Ru3Rh in P-6m2 ((0001) biaxial strain, ε = -1.5%) was studied in PBEsol (remark: without LO-TO splitting), where its top optical phonon equals 270 cm-1.
Within PET-OMAD-S (machine-learned potential), ScMgGe in P6_3/mmc (remark: without LO-TO splitting) is found to have a top optical phonon of 323 cm-1.
ordered Mg0.5Zn0.5O in I4_1/amd (uniaxially strained by +1% along [100]) was studied in PBEsol (remark: without LO-TO splitting), where its top optical phonon equals 498 cm-1.
Within r2SCAN, NbP in I4_1md (+1% equibiaxial strain in (001), other strain components zero) (remark: without LO-TO splitting) is found to have a top optical phonon of 381 cm-1. Measurements on unstrained NbP (non-centrosymmetric body-centred tetragonal (NbAs type), I41md) find a highest zone-centre phonon of 389.2 cm⁻¹ (single crystal, 300 K, polarized micro-Raman).
Within SevenNet-0+D3(BJ) (machine-learned potential), VOCl in Pmmn (+2.25% biaxial strain in the (001) plane) (remark: without LO-TO splitting) is found to have a top optical phonon of 451 cm-1.
CuRhO2 in I4_1/amd was studied in PBE (remark: without LO-TO splitting), where its top optical phonon equals 468 cm-1.
Within PBEsol, 2H delafossite AgAlO2 ((0001) biaxial strain, ε = +1.5%) (remark: without LO-TO splitting) is found to have a top optical phonon of 763 cm-1. Measurements on unstrained AgAlO2 (3-layer polytype, R-3m) find a highest zone-centre phonon of 711 cm⁻¹ (powder, Raman).
Within PBEsol, Ga2AlAs3 in Imm2 ((001) biaxial strain, ε = -0.8%) (remark: without LO-TO splitting) is found to have a top optical phonon of 361 cm-1.
Within PBE+D3(BJ), Cu2O in Pn-3m (+1.5% uniaxial strain along [001], other dimensions held) (remark: without LO-TO splitting) is found to have a top optical phonon of 632 cm-1. Experimentally, unstrained Cu2O (cuprite, Pn-3m) has a highest zone-centre phonon of 605 cm⁻¹ (single crystal, infrared reflectance with Kramers-Kronig transformation).
Within PBE+D3(BJ), Ge2CO2 in I-4m2 (+1% biaxial strain in the (001) plane, other dimensions held) (remark: without LO-TO splitting) is found to have a top optical phonon of 759 cm-1.
Within EAM (force field), Co3Pd4Ni3 in Cm (remark: without LO-TO splitting) is found to have a top optical phonon of 267 cm-1.
Within optB88-vdW, NbSi in Cmmm (remark: without LO-TO splitting) is found to have a top optical phonon of 383 cm-1.
PbZrO3 in Amm2 was studied in PBEsol (remark: without LO-TO splitting), where its top optical phonon equals 554 cm-1.
Within PBE+D3(BJ), In3PSb2 in I-4m2 ((001) biaxial strain, ε = +1%) (remark: without LO-TO splitting) is found to have a top optical phonon of 267 cm-1.
Within MACE-MPA-0 (machine-learned potential), InGaN2 in P3m1 (-0.5% uniaxial strain along [11-20]) (remark: without LO-TO splitting) is found to have a top optical phonon of 635 cm-1.
Within r2SCAN, LiTaS3 in R3c (remark: without LO-TO splitting) is found to have a top optical phonon of 464 cm-1.
Within PET-MAD-S 1.6 (machine-learned potential), Al3PAsSb in P3m1 (at 6 GPa) (remark: without LO-TO splitting) is found to have a top optical phonon of 454 cm-1.
In2AlAs3 in I-4m2 (-3.6% biaxial strain in the (110) plane, other dimensions held) was studied in r2SCAN (remark: without LO-TO splitting), where its top optical phonon equals 370 cm-1.
GeSi5 in P31m was studied in PBE (remark: without LO-TO splitting), where its top optical phonon equals 488 cm-1.
Pb2Sn4SSe5 in Cm was studied in MACE-MPA-0 (machine-learned potential) (remark: without LO-TO splitting), where its top optical phonon equals 184 cm-1.
Ge5C3 in P3m1 was studied in GFN1-xTB (tight binding) (remark: without LO-TO splitting), where its top optical phonon equals 917 cm-1.
Within rVV10, FeBr3 in R-3 (+2.4% equibiaxial strain in (0001), other strain components zero) (remark: without LO-TO splitting) is found to have a top optical phonon of 183 cm-1.
FePd9 in P-6m2 was studied in EAM (force field) (remark: without LO-TO splitting), where its top optical phonon equals 231 cm-1.
Within PBEsol, TaTe4 in P4/mcc (remark: without LO-TO splitting) is found to have a top optical phonon of 181 cm-1.
Cs2SnBr6 in Fm-3m (cell parameters taken from Cs2SnI6) was studied in LDA (remark: without LO-TO splitting), where its top optical phonon equals 193 cm-1.
Within rev-vdW-DF2, Sn4Si3C in Pm (remark: without LO-TO splitting) is found to have a top optical phonon of 713 cm-1.
NiRhAl2 in P4/mmm was studied in PBEsol (remark: without LO-TO splitting), where its top optical phonon equals 402 cm-1.
Within PBEsol, cubic diamond (C) ((001) biaxial strain, ε = -1%) (remark: without LO-TO splitting) is found to have a top optical phonon of 1331 cm-1. In experiments on unstrained C (diamond, Fd-3m), the highest zone-centre phonon is 1332 cm⁻¹ (single crystal, T2g, Raman).
NaBiF6 in Fm-3m was studied in PBEsol (remark: doubtful; without LO-TO splitting), where its top optical phonon equals 557 cm-1.
An ultrathin sheet of GaS (ε_biax = +3.6% in plane) was studied in r2SCAN+SOC (remark: without LO-TO splitting), where its top optical phonon equals 340 cm-1.
Within MACE-MPA-0 (machine-learned potential), TaNbHf3Mn in R3m (remark: without LO-TO splitting) is found to have a top optical phonon of 262 cm-1.
Within PET-OMat-S (machine-learned potential), LaScAl2N4 in R-3m (remark: without LO-TO splitting) is found to have a top optical phonon of 618 cm-1.